Computed values

At the hybrid DFT (HSE06) level, Na2HfWO6 (sodium hafnium tungsten oxide) (space group R-3) (remark: doubtful: two programs disagree under PBEsol) shows a lowest zone-centre optic mode frequency (negative when imaginary) of -27.73 cm^-1. At the DFT (r2SCAN) level, YPb2 intermetallic (space group Cmcm) (-1.5% (100) biaxial strain) shows a lowest zone-centre optic mode frequency (negative when imaginary) of 35.71 cm^-1. At the DFT (LDA) level, rock-salt GaTe (space group Fm-3m) (+2.25% biaxial strain in the (001) plane, other dimensions held) (remark: without LO-TO splitting) shows a highest optical phonon frequency at Γ of 99 cm^-1. When unstrained GaTe (C2/m) is measured, the highest zone-centre phonon is 284 cm⁻¹ (Raman scattering). According to r2SCAN+rVV10, RbInO2 (space group R-3m) has a m_e* of 0.30 m₀. According to DFT (LDA), Ni4In5Sn3 intermetallic (space group P-43m) has a shear modulus (VRH average) of 44.26 GPa, a Hill Young's modulus E_H of 116.4 GPa, an ω_max(Γ) of the simulation cell of 210.3 cm^-1, a Hill-averaged Poisson ratio of 0.315, a longitudinal sound speed in the polycrystalline material of 4.366 km/s and a transverse elastic wave velocity in the polycrystal of 2.267 km/s. At the hybrid DFT (HSE06) level, MgLa2Y (space group P4/mmm) shows a near-Fermi-level density of states (DOS, window half-width ≈ 0.2 eV) of 1.224 states/eV per atom and a mean Fermi velocity ⟨v_F⟩ of 3.049 10⁵ m/s. According to DFT (PBEsol), ordered Zn0.75Cd0.25S0.25Se0.75 (space group R3m) (remark: doubtful) has a near-Fermi-level density of states (DOS, window half-width ≈ 0.2 eV) of 0.310 states/eV per atom. According to DFT (PBEsol), CsSr2O6I (space group R3) has a mean high-frequency relative permittivity of 3.332, a polarization-averaged long-wavelength refractive index of 1.825 and a signed birefringence (n_ε − n_ω) of -0.048. At the DFT (PBEsol) level, ordered ZnSn0.5Si0.5N2 (space group I-4) (-2% (001) biaxial strain) shows a lowest zone-centre optic mode frequency (negative when imaginary) of 155.0 cm^-1, a mean high-frequency relative permittivity of 6.269 and a polarization-averaged long-wavelength refractive index of 2.504. According to HISS, ZnSnBi2 intermetallic (space group I-42d) (under uniaxial strain of +1.5% in the [001] direction, other dimensions fixed) has a calculated band gap of 0.00 eV. According to DFT (r2SCAN), LaY2Cu (space group P4/mmm) has a length of lattice vector a of 3.497 Å, a cell length c of 9.209 Å, a density of 5.606 g/cm^3 and a mean nearest-neighbour (NN) spacing of 3.116 Å. According to MACE-MPA-0 (machine-learned potential), ordered CaMgSi0.5Ge0.5 (space group Pmc21) has a shear modulus (VRH average) of 36.10 GPa, a Hill Young's modulus E_H of 87.46 GPa, a Hill-averaged Poisson ratio of 0.211, a longitudinal sound speed in the polycrystalline material of 5.994 km/s, a transverse elastic wave velocity in the polycrystal of 3.626 km/s and a Debye temperature from elastic constants of 418.8 K. At the TM level, Y4BiAsO4 (space group Cmmm) (remark: doubtful: the cell and its end members may not have kept one structure) shows an E_mix (ref. Y2BiO2 and Y2AsO2, both I4/mmm) of 12.27 meV atom⁻¹. At the HISS level, Pd3Te2 (palladium telluride) (space group R32) shows a calculated band gap of 0.00 eV. According to PET-MAD-S 1.6+D3(BJ) (machine-learned potential), Ba2PtSe (barium platinum selenide) (space group P4/mmm) (remark: without LO-TO splitting) has a highest optical phonon frequency at Γ of 136 cm^-1. According to hybrid DFT (HSE06), Zr6IrPd intermetallic (space group I4/mmm) has a near-Fermi-level density of states (DOS, window half-width ≈ 0.2 eV) of 0.731 states/eV per atom. According to hybrid DFT (HSE06), AuCuAl2Se4 (gold copper aluminum selenide) (space group I-4) (+1.12% shear deformation between [100] and [001]) has a mean nearest-neighbour (NN) spacing of 2.432 Å, a min. Au–1NN distance of 2.592 Å and a longest Au bond length in the first coordination shell of 2.620 Å. According to DFT (r2SCAN), ordered GaP0.25As0.5Sb0.25 (space group R3m) has a density of 5.123 g/cm^3, a mean nearest-neighbour (NN) spacing of 2.444 Å, a length of lattice vector a of 4.052 Å, a cell length c of 39.77 Å and a mean bond length between the Ga site and its 4 nearest neighbours of 2.484 Å. At the DFT (LDA) level, MgTaNi2 intermetallic (space group P4/mmm) (remark: doubtful: it includes the strain energy of another functional's geometry) shows an enthalpy of formation of -0.19 eV per atom. At the r2SCAN+rVV10 level, GeAs4STe6 (space group P-3m1) shows a lowest zone-centre optic mode frequency (negative when imaginary) of -47.02 cm^-1. At the rVV10 level, C4O6 (space group P21/c) (remark: without LO-TO splitting) shows a highest optical phonon frequency at Γ of 1842 cm^-1. According to mBEEF, L12 Mn3Pt has a net magnetic moment μ of 3.17 μB per atom. At the DFT (r2SCAN) level, Ti2Ta5Mo intermetallic (space group I4/mmm) shows a near-Fermi-level density of states (DOS, window half-width ≈ 0.2 eV) of 1.459 states/eV per atom. At the MACE-MPA-0 (machine-learned potential) level, AlHfPd2 intermetallic (space group P4/mmm) shows a K_0 of 143 GPa.